DFT results

Calculations on hafnium lead carbide in P63/mmc with PBEsol yield a density of states within about 0.2 eV of the Fermi level of 0.381 states/eV per atom.

With PBE, we obtain for ordered Pb3Hg0.5Zn0.5Se4 in P2/m ((001) biaxial strain, ε = -2.4%) a volume of 28.5 Å³ per atom.

Calculations on a 2D sheet of VHfSe4 (ε_biax = +4% in plane) with LDA yield a net magnetic moment of 0.18 μB per atom.

Calculations on FeRuBi2O6 in R3 with PET-OMat-S (machine-learned potential) yield a lowest optical phonon at the zone centre (negative if imaginary) of 83.66 cm⁻¹.

Calculations on PbSi2N4 in P21/m with HSE06@PBE yield a calculated band gap of 2.20 eV.

Calculations on AuLi2Ge in F-43m with PBEsol yield a density of states within about 0.2 eV of the Fermi level of 0.255 states/eV per atom and a mean Fermi velocity of 9.845 10⁵ m/s.

With revPBE, we obtain for a 2D sheet of SnTaS2Se2 (ε_biax = -0.8% in plane) a calculated band gap of 0.00 eV.

With MACE-MPA-0 (machine-learned potential), we obtain for PtPdGe2 in Pmn21 (remark: without LO-TO splitting) a highest zone-center phonon frequency of 216 cm⁻¹.

Calculations on CuSb2GaSe5 in P3m1 with r2SCAN+D3(BJ) (remark: doubtful: it includes the strain energy of another functional's geometry) yield a formation energy of -0.28 eV per atom.

Calculations on Al3NP2 in P3m1 with PBE yield a shear modulus (Hill average) of 48.34 GPa, a Young's modulus (Hill average) of 124.4 GPa, an elastic constant C11 of 156.6 GPa, an elastic constant C12 of 64.90 GPa, an elastic constant C13 of 53.84 GPa and an elastic constant C33 of 226.2 GPa.

Calculations on AgScF4 in R-3m with PBE yield a lowest optical phonon at the zone centre (negative if imaginary) of 84.90 cm⁻¹.

With PBEsol0, we obtain for zincblende zinc sulphide a calculated band gap of 3.83 eV. Experiment gives ZnS (F-43m) a band gap of 3.6 eV (β, 0 K).

With PBE+D3, we obtain for Sn2SSe3 in P-3m1 (+0.5% biaxial strain in the (0001) plane) a mean electron effective mass of 0.32 electron masses.

Calculations on Mn2CuCdSb2 in R3m with PET-OMat-S (machine-learned potential) yield a lowest optical phonon at the zone centre (negative if imaginary) of 52.22 cm⁻¹.

Calculations on boron antimonide in P-6m2 with rev-vdW-DF2 (remark: doubtful: the gap is so narrow that the bands may be crossed or inverted) yield a calculated band gap of 0.14 eV.

Calculations on ZnKCO3F in P-6m2 (in the unit cell of KCdCO3F) with LDA yield a mean electron effective mass of 0.38 electron masses.

With HSE03, we obtain for Na2TeCl3Br3 in R3m a calculated band gap of 2.61 eV.

Calculations on Ta3V3B8 in Cm (-1.2% biaxial strain in the (001) plane) with PBEsol yield a density of states within about 0.4 eV of the Fermi level of 0.343 states/eV per atom, an energy relative to the unstrained cell of 5.675 meV/atom and a mean in-plane stress, positive in tension of -8.093 GPa.

With PBE, we obtain for a 2D sheet of nickel(II) telluride (ε_biax = +1.2% in plane) a calculated band gap of 0.00 eV.

With PBE, we obtain for a 2D sheet of ordered W0.5Mo0.5SSe (ε_biax = +2.25% in plane) an electron affinity of 4.20 eV.

Calculations on Te3MoO12 in P4/mmm with r2SCAN (remark: doubtful) yield a hole mass (harmonic mean over directions) of 1.181 m_e.

Calculations on a 2D sheet of hafnium diselenide (in the unit cell of HfS2) with r2SCAN yield an electron affinity of 5.01 eV.

With SevenNet-l3i5 (machine-learned potential), we obtain for CuAg2Sb in Pmm2 a volume of 18.5 Å³ per atom.

Calculations on defect chalcopyrite mercury gallium selenide in I-4 (+2% biaxial strain parallel to (001), zero out-of-plane strain) with r2SCAN yield a mean distance to the nearest neighbour of 2.475 Å, a shortest distance from Ga to its first shell of neighbours of 2.436 Å and a longest distance from Ga to its first shell of neighbours of 2.439 Å.

Calculations on GaB3N2As2 in Cm with r2SCAN+D3(BJ) yield a density of states within about 0.2 eV of the Fermi level of 0.129 states/eV per atom.

With LDA, we obtain for ordered MoSTe0.5Se0.5 in P3m1 (uniaxial strain ε = -0.5% along [11-20]) a calculated band gap of 0.27 eV.

Calculations on lead metastannate in Amm2 with HSE06 yield a calculated band gap of 2.13 eV. When PbSnO3 (Fd-3m) is measured, the band gap is 2.8 eV (powder, UV-vis diffuse reflectance).

With PET-OMat-S (machine-learned potential), we obtain for FeRuAl2O6 in R3 a lowest optical phonon at the zone centre (negative if imaginary) of 166.5 cm⁻¹.

With r2SCAN, we obtain for Al2BN3 in P3m1 (at 4 GPa) a lattice constant a of 2.933 Å, a lattice constant c of 14.22 Å, a density of 3.347 g/cm³, a mean distance to the nearest neighbour of 1.710 Å, a shortest distance from N to its first shell of neighbours of 1.511 Å and a longest distance from N to its first shell of neighbours of 1.881 Å.

Calculations on SnTiPb2O6 in Fm-3m with MACE-MPA-0+D3(BJ) (machine-learned potential) yield a bulk modulus of 169 GPa.

With PBEsol, we obtain for zincblende aluminum phosphide (remark: without LO-TO splitting) a highest zone-center phonon frequency of 434 cm⁻¹. When it is measured, the zone-centre TO phonon is 54.5 meV, or 440 cm⁻¹ (zincblende).

Calculations on boron phosphide in P63/mmc with rev-vdW-DF2 yield a shear modulus (Hill average) of 48.71 GPa, a Young's modulus (Hill average) of 119.5 GPa, an energy relative to the P-6m2 structure of -3.42 meV/atom and a Poisson's ratio (Hill average) of 0.227. In experiments on BP (F-43m), the shear modulus is 136 GPa, the Young's modulus is 324 GPa and the Poisson's ratio is 0.19.